Computed values

We ran PBEsol on Li$_{7}$SbO$_{6}$ in R3 and found that its average volume per atom is 9.2 Å³/atom. Experimentally, it has a volume of 9.05 Å³/atom (diffraction).
We ran PBEsol on Ag2Sb in P4/nmm and found that its formation energy per atom is 0.02 eV atom⁻¹.
When VNbTi$_{2}$O$_{8}$ in C2/m is calculated with PBEsol, the net spin moment is 0.17 μB per atom.
We ran WC on LaSb$_{3}$O$_{8}$ in Cm and found that its calculated smallest direct gap is 2.289 eV.
When rutile NbO2 in P42/mnm is calculated with PBE, the DOS at the Fermi level is 0.526 states/eV per atom, the Hill shear modulus is 99.12 GPa, the Young's modulus (Voigt–Reuss–Hill average) is 260.7 GPa, the C11 is 322.6 GPa, the C12 is 231.8 GPa and the C13 is 165.9 GPa. When NbO2 (tetragonal, I41/a) is measured, the shear modulus is 97.19 GPa (296 K, Hill average from single-crystal constants, ultrasonic pulse).
We ran PBEsol on HfAl$_{2}$BaO$_{6}$ in R32 (4.5 GPa) and found that its calculated smallest direct gap is 3.191 eV.
When Ag2CdGeSe4 in I-42m is calculated with r2SCAN, the average volume per atom is 26.4 Å³/atom.
When Hf2ZrTiO8 in P-4m2 (at 3 GPa) is calculated with PBE (remark: doubtful: the differences between the cells may be largely numerical noise or rounding), the effective mass of electrons is 1.30 mₑ.
We ran PBE on HfNb$_{3}$O$_{8}$ in C222 (remark: doubtful: it includes the strain energy of another functional's geometry) and found that its formation energy per atom is -2.66 eV atom⁻¹.
When ordered Ge$_{0.3}$Si$_{0.7}$ in Cm (+2% (100) biaxial strain) is calculated with LDA (remark: doubtful: the gap is so narrow that the bands may be inverted), the effective mass of electrons is 0.27 mₑ.
We ran PBE on NbTaSe$_{5}$ in Pm and found that its D(E) averaged from about 0.2 eV below to about 0.2 eV above E$_{F}$ is 0.614 states/eV per atom.
We ran PBE on Mo$_{2}$WNb in P2/m (-1% (001) biaxial strain) and found that its D(E) averaged from about 0.2 eV below to about 0.2 eV above E$_{F}$ is 0.470 states/eV per atom, its average band velocity magnitude at E$_{F}$ is 7.234 10⁵ m/s, its energy relative to the unstrained structure is 3.952 meV/atom and its mean in-plane stress (negative in compression) is -3.893 GPa.
We ran PBEsol on ordered HgS$_{0.8}$Te$_{0.2}$ in I$\bar{4}$m2 (+3% (100) biaxial strain) and found that its energy relative to the unstrained structure is 12.14 meV/atom and its mean in-plane stress (negative in compression) is 2.370 GPa.
When vanadium monoselenide in P6$_{3}$/mmc is calculated with LDA (remark: doubtful: it includes the strain energy of another functional's geometry), the formation energy per atom is -0.47 eV atom⁻¹.
We ran PBE on NbVN$_{2}$ in P3m1 and found that its D(E) averaged from about 0.2 eV below to about 0.2 eV above E$_{F}$ is 0.555 states/eV per atom and its average band velocity magnitude at E$_{F}$ is 2.633 10⁵ m/s.
When α′-Ag3In in Pm-3m (+1.5% biaxial strain in the (110) plane, other dimensions held) is calculated with revTPSS, the calculated energy band gap is 0.00 eV.